| Crystal | Symmetry | Case | Functional | Remark | Result | experiment |
|---|---|---|---|---|---|---|
| NbTiPb2O6 | P4/mmm, tetragonal | - | PW91 | doubtful: it includes the strain energy of another functional's geometry | E_f -2.25 eV/atom | - |
| Ti2ZrHfO8 | Pm, monoclinic | [100]–[010] shear strain: +4.5% | PBEsol | - | theoretical electronic band gap 3.36 eV | - |
| Al5GaP3As3 | P3m1, trigonal | - | HSEsol | - | theoretical electronic band gap 1.91 eV | - |
| calcite CaCO3 | R-3c | - | MACE-MPA-0 (machine-learned potential) | - | average volume per atom 12.6 Å^3/atom | volume 12.25 Å³/atom (295 K, diffraction) |
| Mo2SSe3 | P-6m2 | +0.75% biaxial strain in the (0001) plane | PET-MAD-S 1.6+D3(BJ) (machine-learned potential) | - | strain energy per atom 1.360 meV/atom; mean in-plane stress (negative in compression) 1.432 GPa | - |
| Hf2S2SeTe | Cm, monoclinic | - | r²SCAN+D3(BJ) | - | average volume per atom 25.3 Å^3/atom | - |
| TiSrO3 | Amm2, orthorhombic | external pressure of 1.5 GPa | HSEsol | - | theoretical direct gap Eg,dir 3.607 eV | TiSrO3 (cubic perovskite) at ambient pressure: smallest direct gap 3.75 eV (Γ-Γ) |
| IrCoAl2 | P4/mmm | - | PBEsol | - | density of states within about 0.2 eV of the Fermi energy 0.367 states/eV per atom; ⟨vF⟩ 3.350 10⁵ m/s | - |
| TiZrBa2O6 | P4/mmm, tetragonal | [110] axis strained uniaxially by +1% | LDA | - | strain energy per atom 1.011 meV/atom; stress along the uniaxial loading direction (positive for tension) 2.664 GPa | - |
| Zr2Pb3O7 | I4/mmm, tetragonal | - | MACE-MPA-0 (machine-learned potential) | - | frequency of the lowest Γ-point optical mode (negative values denote imaginary frequencies) -107.0 cm^-1 | - |
| HfSnS4 | - | sheet | HSEsol | - | theoretical electronic band gap 1.06 eV | - |
| NbHfBa2O6 | P4/mmm, tetragonal | external pressure of 8 GPa | PW91 | - | density of states within about 0.2 eV of the Fermi energy 0.216 states/eV per atom | - |
| Sr2PbMoO6 | Fm-3m | at 4.5 GPa | vdW-DF-cx | - | theoretical electronic band gap 0.32 eV | - |
| CoWGe | P-62m, hexagonal | - | PBEsol | doubtful | density of states within about 0.2 eV of the Fermi energy 1.169 states/eV per atom | - |
| CoNaF4 | Cmmm, orthorhombic | (001)-plane biaxial strain: -1.5% | PBEsol | - | unit-cell edge length a 6.788 angstrom; b lattice parameter 7.021 angstrom; c-axis length 3.153 angstrom; density 3.490 g cm⁻³; avg. NN distance rNN 1.951 angstrom; shortest F nearest-neighbour distance 1.820 angstrom | - |
| HfVSi2 | P2_1/m, monoclinic | - | vdW-DF-cx | doubtful: it includes the strain energy of another functional's geometry | E_f -0.56 eV/atom | - |